DFT results

compound  symmetry  system  theory  result  measured
InGaS2  P-1  -  HSE06  calculated E_gap 2.5 eV  -
trigonal In₂Sn₂Te₅  #164  -  r²SCAN  V/N 33 A^3/atom  -
orthorhombic BaCuScSe₃  #63  -  HSE06  calculated direct band gap 1.75 eV  -
rhombohedral Ca₃O₈P₂  #148  -  r²SCAN  density 3.48 g/cc; energy relative to competing phases 15 meV per atom; E_coh per atom 5.87 eV/atom  Ca3O8P2 (phase not stated): cohesive energy 7278 kJ/mol (298 K, enthalpy of atomisation at 298.15 K); Ca3O8P2 (β, R3c): density 3.08 g/cm³
orthorhombic AsIn₃Se₃  #38  gap: HSE06, wavelength: 589, thickness: 500  r²SCAN with independent particles and HSE06's gap  ε∞ (IPA) 7.39  -
cubic AcB₆  #229  -  r²SCAN  density 6.78 g/cc; energy relative to competing phases 575 meV per atom; E_coh per atom 5.84 eV/atom; density of states at the Fermi energy 0.26 per eV per atom  -
orthorhombic AcO₃Sc  #62  -  r²SCAN  density 7.64 g/cc; energy relative to competing phases -95 meV per atom; E_coh per atom 7.04 eV/atom  -
cubic BiBr₃Ca₃  #221  -  r²SCAN+rVV10  conduction-band effective mass 0.53 m_0  -
Rb2CaSnO4  P21/m  -  r²SCAN  E_form -2.1 eV/atom  -
cubic AsPtSr  #198  -  PBEsol  E_form -1.0 eV/atom  -
BiHg2BeF7  P1  -  r²SCAN  E_form -2.4 eV/atom  -
rhombohedral ordered Cs₀.₅Li₂.₅Sb  #166  -  r²SCAN  net spin moment 0.0 Bohr magnetons per atom  -
Li4RhH4  I4/m  -  r²SCAN+rVV10  E_form -0.5 eV/atom  -
tetragonal BN₂Na₃  #139  -  a calculation of effective masses (r²SCAN on HSE06's structure, without spin-orbit coupling)  hole effective mass in the lightest direction 2.23 m_0; mh* along the heaviest direction 6.35 m_0; energy separation between the highest and second-highest valence bands at the VBM k-point 0.77 eV; minimum vertical separation between the two lowest conduction bands near the CBM (r2SCAN) 3.14 eV; smallest separation ΔE_min to the next band for near-edge hole states 0.00 eV  -
cubic Li₃RbSe₄Ti  #215  -  r²SCAN+rVV10  net spin moment 0.0 Bohr magnetons per atom  -
Li5Cu2Ge2  P-3m1  -  r²SCAN+rVV10  E_form -0.2 eV/atom  -
orthorhombic Ba₂Pd₂Tl  #71  -  r²SCAN+rVV10  E_form -0.5 eV/atom  -
tetragonal Ba₂Ca₂SbTl  #99  -  r²SCAN  net spin moment 0.0 Bohr magnetons per atom  -
orthorhombic PSnTeTl  #36  -  r²SCAN+rVV10  V/N 30 A^3/atom  -
rhombohedral K₄N₃P  #146  -  r²SCAN+rVV10  V/N 20 A^3/atom  -
orthorhombic O₅P₂  #43  -  r²SCAN  density 2.66 g/cc; energy relative to competing phases 7 meV per atom; E_coh per atom 5.11 eV/atom  density 2.7 g/cm³ (orthorhombic); P4O10 (amorphous): cohesive energy 1626.8 kcal/mol (atomization enthalpy at 298 K, thermochemical enthalpies)
α-Ga₂O₃  #167  -  r²SCAN  E_form -2.1 eV/atom  Ga2O3 (C2/m): formation enthalpy -1080 kJ/mol (298 K)
monoclinic AsH₂Rb  #7  -  r²SCAN  density 3.16 g/cc; E_coh per atom 2.37 eV/atom  -
triclinic O₂₁S₆Sb₂  #2  -  r²SCAN+rVV10  V/N 13 A^3/atom  volume 13.51 Å³/atom (diffraction)